DFT results

At the r2SCAN+rVV10 level, GeMoSi₃Ti₃ (Pmm2, orthorhombic) (biaxially strained by +2.4% in the (100) plane) shows an average volume per atom of 15.1 Å^3/atom.
According to DFT (PBEsol), monoclinic AlGaO₃ (C2/m, monoclinic) (-0.8% [100] uniaxial strain) has an average volume per atom of 10.0 Å^3/atom.
At the DFT (PBE) level, GaSbP2 (P-4m2) (at 1.5 GPa) shows an average volume per atom of 24.7 Å^3/atom.
According to DFT (PBE), GaInSb₂ (P3m1, trigonal) (biaxially strained by -1% in the (0001) plane) has an average volume per atom of 32.7 Å^3/atom.
According to CHGNet 0.3.0 (machine-learned potential), GaInO₄Zn (R3m, rhombohedral) (-1.5% [0001] uniaxial strain) has an average volume per atom of 12.1 Å^3/atom.
According to DFT (PBEsol), Pd4GeSi3 (Pm) has an average volume per atom of 15.1 Å^3/atom.
According to Stillinger-Weber (force field), Cd2HgZnS4 (P3m1) (P3m1 order with 10% unlike pairs) has an average volume per atom of 23.5 Å^3/atom.
At the MACE-MPA-0 (machine-learned potential) level, PbSnSTe (Pmm2) (-3% biaxial strain in the (001) plane) shows an average volume per atom of 30.9 Å^3/atom.
According to DFT (r2SCAN), Al₃BGa₂N₆ (P3m1, trigonal) has an average volume per atom of 10.0 Å^3/atom.
When IMnSbSe2 (C2/m) is measured, the volume is 27.15 Å³/atom (153 K, diffraction). At the DFT (LDA) level, IMnSbSe₂ (C2/m, monoclinic) (treated as non-magnetic) shows an average volume per atom of 22.3 Å^3/atom.
In the lab, Sb (Fm-3m) shows a volume of 24.49 Å³/atom (diffraction). According to DFT (PBE), fcc Sb has an average volume per atom of 27.5 Å^3/atom.
According to DFT (PBE), NbO₄Ta (Cmmm, orthorhombic) (at 12 gigapascals) has an average volume per atom of 11.4 Å^3/atom.
At the DFT (PBE) level, Ga₃O₆Sc (Cm, monoclinic) shows an average volume per atom of 11.7 Å^3/atom.
According to SevenNet-0 (machine-learned potential), HfZrGe2O8 (I-4) (-0.75% biaxial strain in the (001) plane) has an average volume per atom of 10.6 Å^3/atom.
According to DFT (r2SCAN), CdMg₂O₆Zn₃ (Pmmm, orthorhombic) (biaxially strained by -1.6% in the (001) plane) has an average volume per atom of 10.1 Å^3/atom.
At the MACE-MPA-0 (machine-learned potential) level, CaPbHfTiO6 (I-4) shows an average volume per atom of 12.8 Å^3/atom.
According to MACE-MPA-0 (machine-learned potential), Cd₂F₈KSc (Cm, monoclinic) (+0.75% [010] uniaxial strain) has an average volume per atom of 19.0 Å^3/atom.
At the DFT (PBE) level, ScNi2In (Fm-3m) shows an average volume per atom of 15.5 Å^3/atom.
According to MACE-MPA-0 (machine-learned potential), O₉Pb₃Sn₂Zr (P3̄m1, trigonal) has an average volume per atom of 14.3 Å^3/atom.
At the rev-vdW-DF2 level, CrTe₄W (P6̄m2, hexagonal) (biaxially strained by +2.4% in the (0001) plane) shows an average volume per atom of 26.1 Å^3/atom.
When Ge (Fd-3m) is measured, the volume is 22.64 Å³/atom (298 K, diffraction). According to GFN1-xTB (tight binding), hexagonal-diamond Ge has an average volume per atom of 24.3 Å^3/atom.
According to PET-OMat-S (machine-learned potential), CoMnNiPt (Pmmm, orthorhombic) has an average volume per atom of 12.5 Å^3/atom.
At the DFT (PBEsol) level, BiTiO3 (R3m) shows an average volume per atom of 12.3 Å^3/atom.
At the PET-OMAD-S (machine-learned potential) level, ScGeSbTe4 (I-4m2) shows an average volume per atom of 29.4 Å^3/atom.